Simulation summary

| Crystal | Space group | Functional | Volume [Å³ per atom] | experimental value |
|---|---|---|---|---|
| Li6UO6 | R-3m | BEEF-vdW | 11.7 | volume = 11.35 Å³/atom (diffraction) |
| Al5Zn | Pmma | HSE06 | 16.4 | - |